First-principles data

formula  symmetry  system  experiment  functional  result
monoclinic Ga5P4Sb  Cm, No. 8  -  -  DFT (r2SCAN)  lattice constant a 6.838 Å; lattice constant b 3.948 Å; lattice constant c 16.32 Å
orthorhombic iron disilicide  -  -  a = 9.879, b = 7.799, c = 7.839 Å (on the paper's own axes)  DFT (r2SCAN)  lattice constant a 9.814 Å; lattice constant b 7.704 Å; lattice constant c 7.755 Å
RbNaZnS2  C2/c  Ag substituting for Zn, 1 in 6  -  hybrid DFT (HSE06)  lattice constant a 8.166 Å; lattice constant b 11.80 Å; lattice constant c 6.605 Å; mean distance from the doped site to its 4 nearest neighbours 2.528 Å; change in volume per atom 1.255 %
tetragonal YScN2  I4_1/amd, No. 141  -  -  hybrid DFT (HSE06)  lattice constant a 4.716 Å; lattice constant c 9.331 Å; density 5.182 g/cm³; mean distance to the nearest neighbour 2.277 Å; shortest distance between two atoms 2.250 Å